Ag2CuAsS4 in Pmn21 | r²SCAN | mass per unit volume: 4.79 g/cm³ | E_compound − E_competing phases: 25 meV atom⁻¹ | cohesive energy E_c: 3.22 eV per atom
Y2InH2 in I4/mmm | r²SCAN | E_form: -0.77 eV per atom
SrCuO2 in Cmcm | vdW-DF-cx | calculated band gap: 0.00 eV [observed: optical gap = 1.42 eV (roughly, for light polarised along the Cu–O chains, at 300 K, by optical absorption and photoreflectance, on a single crystal)]
Ra3Ga2N4 in Pnna | r²SCAN | E_form: -0.56 eV per atom
Ca3Cu2S2F4 in I4/mmm | optB86b-vdW | net magnetic moment μ: 0.00 μB/atom
monoclinic aluminum niobate in C2/m | HSE | calculated lowest direct bandgap: 5.37 eV
KAgSc2O4 in P-3m1 | r²SCAN | ε_∞ (r2SCAN): 4.44
Y2CrO6 in C2/c | r²SCAN | mass per unit volume: 4.90 g/cm³ | E_compound − E_competing phases: -6 meV atom⁻¹ | cohesive energy E_c: 6.20 eV per atom
Gd3NF6 in Imm2 | r²SCAN | atomic volume: 13.2 Å^3/atom
LuCuGe in P63mc | PBEsol, at 300 K with vibrations | vibrationally corrected PBEsol equilibrium volume at 300 K: 17.43 Å^3/atom
KTa(PO4)2 in C2/m | r2SCAN+rVV10 | net magnetic moment μ: 0.00 μB/atom
Rb3LuGe3O9 in C2221 | r²SCAN | net magnetic moment μ: 0.00 μB/atom
Na2CuAuH6 in I4/mmm | r²SCAN | E_form: -0.11 eV per atom
YRhSn in P-62m | r²SCAN | mass per unit volume: 8.21 g/cm³ | E_compound − E_competing phases: -52 meV atom⁻¹ | cohesive energy E_c: 5.23 eV per atom | density of states at the Fermi level: 0.59 per eV per atom
ThSi2-type yttrium disilicide in I41/amd | r²SCAN | E_form: -0.57 eV per atom
TiGeO4 in P2/c | r²SCAN | optical permittivity ε_opt: 5.50 | lowest zone-centre optical mode frequency: 166 cm⁻¹ | highest zone-centre vibrational frequency including the LO shift: 816 cm⁻¹ | average frequency of the IR-active modes: 275 cm⁻¹
YPd3H in P63/mmc | GGA-PBEsol | E_form: -0.78 eV per atom
MgPdCd in Pnma | r²SCAN | width of the hyperbolic energy window: 0.00 eV | CIELAB chroma: 18 | CIE L*: 87 | CIELAB a*: -1 | b* (yellowness/blueness): 18 | minimum plasma energy over polarizations: 4.72 eV
NaLa2TaO6 in P21/c | GGA-PBEsol | mass per unit volume: 7.00 g/cm³
CaMgAl in P-62m | r2SCAN, from the optical spectrum | plasma frequency ω_p of the free electrons: 4.28 eV
SrGaCl3 in R3c | HSE | calculated band gap: 4.68 eV
CsNbMoO6 in Cc | r²SCAN | optical permittivity ε_opt: 4.62 | lowest zone-centre optical mode frequency: 40 cm⁻¹ | highest zone-centre vibrational frequency including the LO shift: 948 cm⁻¹ | average frequency of the IR-active modes: 96 cm⁻¹
TiCH in F-43m | r²SCAN | E_form: 0.01 eV per atom
NaCuO in I4/mmm | r2SCAN+rVV10 | atomic volume: 14.6 Å^3/atom [observed: volume = 15.27 Å³/atom (diffraction)]
Cs3Sb2I9 (cesium antimony iodide) in R3m | r²SCAN | optical permittivity ε_opt: 4.66
YRuGa3 in Pm-3m | r²SCAN | mass per unit volume: 7.63 g/cm³ | E_compound − E_competing phases: 12 meV atom⁻¹ | cohesive energy E_c: 4.42 eV per atom | density of states at the Fermi level: 0.33 per eV per atom
HoPd2Ge2 in I4/mmm | PBEsol, Reuss's bound at 300 K | Reuss lower bound on the bulk modulus at T = 300 K from GGA-PBEsol: 118.1 GPa
Si15N19 in C2/m | r2SCAN, averaged at 300 K | direction-averaged hole mass: 1.21 m_0
BaNi2P2 in I4/mmm | GGA-PBEsol | atomic volume: 17.6 Å^3/atom
BaMg2Al3 in P6/mmm | GGA-PBEsol | E_form: -0.14 eV per atom
CsTa(BO3)2 in R3m | r2SCAN, of the electrons alone, at long wavelengths | index of refraction: 1.711 | birefringence: 0.211
TaVOs in P3m1 | r²SCAN | atomic volume: 15.0 Å^3/atom